Simulation summary

1. rhombohedral CsScS<sub>2</sub> (space group R3m): r2SCAN low-frequency dielectric constant 14
2. hexagonal cadmium telluride: TM atomic volume 34 A^3/atom; vs experiment: CdTe (F-43m): volume 34.01 Å³/atom (diffraction)
3. hexagonal ScNiGe (space group P-62m): TASK D(E) averaged from about 0.2 eV below to about 0.2 eV above E<sub>F</sub> 0.545 states/eV per atom
4. monoclinic In<sub>2</sub>Al<sub>2</sub>As<sub>3</sub>Sb (space group Cm): SevenNet-l3i5 (machine-learned potential) Hill-averaged shear modulus G<sub>H</sub> 22.64 GPa, aggregate Young's modulus Y (VRH) 59.61 GPa, Hill-averaged Poisson ratio 0.317, empirical-model Hv 3.418 GPa, longitudinal sound speed in the polycrystalline material 4.262 km/s, transverse wave speed c<sub>T</sub> in a polycrystalline solid 2.208 km/s
5. orthorhombic HfZr<sub>2</sub>Co<sub>3</sub>Zn<sub>3</sub>In<sub>3</sub> (space group Imm2): r2SCAN mean separation ⟨d⟩ between hafnium and its 8 closest neighbors 2.728 Å
6. tetragonal Hf<sub>2</sub>ZrVN<sub>4</sub> (space group P4mm): PBEsol (remark: not the ground state; without LO-TO splitting) highest phonon wavenumber at q = 0 (without LO–TO splitting) 680 cm-1
7. ScGe2InSeS4 (space group Cm): HSE06 theoretical E<sub>g</sub>^dir 1.565 eV
8. triclinic AuO<sub>2</sub>F<sub>6</sub> (space group P-1): rVV10 atomic volume 13 A^3/atom; vs experiment: volume 13.27 Å³/atom (diffraction)